Calculated properties

Formula, Symmetry, experimental value, Method, V/N [A^3/atom]
RbFeAs2O7, No. 2, -, r²SCAN+U, 14.8
CsClO3, R3m, "volume 19.67 Å³/atom (298 K, diffraction)", r2SCAN, 19.6
Sc2Ni3Al, No. 194, -, r2SCAN, 14.3
Gd3Co, No. 62, volume 26.57 Å³/atom (diffraction), r2SCAN, 26.7
AgNiCoF6, C2/c, -, r²SCAN+U, 13.2
CdSb2S3Br2, C2/m, -, r²SCAN+rVV10, 26.4
NaTl(BF4)2, No. 147, -, r2SCAN, 14.9
Rb2Ba2UO6, No. 12, -, r2SCAN, 22.3